crystal & symmetry & system & method & computed band-gap energy [eV] & experiment \\
\hline
Al2CoCu & P4/mmm & - & r2SCAN meta-GGA & 0.00 & - \\
Ag6Au2Bi & Immm & at 1.5 GPa & HSE06 hybrid DFT & 0.00 & - \\
NbO4Sc & Cmmm & -0.8% uniaxial strain along [100] & DSH & 4.36 & unstrained NbO4Sc (monoclinic wolframite-type, P2/c): band gap = 4.8 eV (powder, UV-vis diffuse reflectance) \\
S3SeVZr & Pm & +0.75% uniaxial strain along [010] & rVV10 & 0.00 & - \\
C10H14MgN4O8 & P-1 & +1.5% biaxial strain in the (001) plane, other dimensions held & HSE06+D3 & 4.84 & - \\
rock-salt SeY & - & +1.6% uniaxial strain along [001], other dimensions held & HSE06 hybrid DFT & 0.00 & unstrained SeY (Fm-3m): band gap = 0 eV (a metal, no gap) \\
ordered Ca0.5Ba0.5InCl3 & R3 & on the lattice of CaIn2PbCl6 & mTASK & 5.68 & - \\
InPbIO6 & P312 & - & QSGW & 4.53 & - \\
Br2O2Te & P4/mmm & - & rSCAN & 0.00 & - \\
AlB5N4P2 & P-6m2 & - & evGW0@r2SCAN & 1.73 & - \\
MgZr4N5 & Immm & -1.5% biaxial strain in the (001) plane & DFT (PBEsol) & 0.00 & - \\
Cl2Cu & - & isolated sheet, -2.4% uniaxial strain in its plane, at right angles to a shortest lattice vector & HSE03 & 2.20 & - \\